formula, symmetry, system, lab value, functional, remark, result
rocksalt lead(II) sulfide, -, pressurized to 2 GPa, "PbS (Fm-3m) at ambient pressure: volume 26.06 Å³/atom (250 K, diffraction)", PET-MAD-S 1.6 (machine-learned potential), -, cell volume per atom 25.9 A^3/atom
Al2GaScN4, Pm, -, -, GGA-PBE, -, εs 10.7
L10 iron palladium, P4/mmm, (110)-layered antiferromagnetic order, -, GGA-PBE, doubtful, DOS within ~0.4 eV of EF 1.540 states/eV per atom
NbTa2, P-3m1, -, -, PET-OMat-S (machine-learned potential), -, cell volume per atom 18.3 A^3/atom